rutile MgF2 [P42/mnm]
functional: r2SCAN meta-GGA
lattice constant a: 4.605 Å
lattice constant c: 3.035 Å
density: 3.215 g/cm³
mean distance to the nearest neighbour: 1.972 Å
shortest distance from Mg to its first shell of neighbours: 1.972 Å
longest distance from Mg to its first shell of neighbours: 1.988 Å
lab value: a = 4.64, c = 3.06 Å (rutile), density = 3.177 g/cm³ (sellaite, X-ray)

rhombohedral C1 Mo1 N1 Ti1 [#160]
functional: r2SCAN meta-GGA
density: 7.024 g/cm³
mean distance to the nearest neighbour: 2.124 Å
lattice constant a: 3.036 Å
lattice constant c: 15.09 Å
mean distance from the Mo site to its 6 nearest neighbours: 2.187 Å

monoclinic wolframite-type CuWO$_{4}$
functional: HSE12
remark: not the ground state
volume: 10.9 Å³ per atom
lab value: CuWO4 (P-1): volume = 11.10 Å³/atom (diffraction)

Ag3PSe4 [P-43m]
functional: r2SCAN meta-GGA
energy of formation: -0.10 eV per atom

SiSe2 [Ibam]
functional: r2SCAN+D3(BJ)
remark: doubtful: it relaxed to a cell whose proportions differ from the given one's by over 8%
volume: 28.0 Å³ per atom
lab value: volume = 28.25 Å³/atom (diffraction)

trigonal Cd2 S5 Te3 Zn6 [#156]
functional: PET-MAD-S 1.6 (machine-learned potential)
volume: 24.2 Å³ per atom

CsRbAgBi [P21/m]
functional: r2SCAN meta-GGA
theoretical smallest direct gap: 1.159 eV

AlSiO3 [P-31m]
functional: r2SCAN meta-GGA
theoretical smallest direct gap: 6.260 eV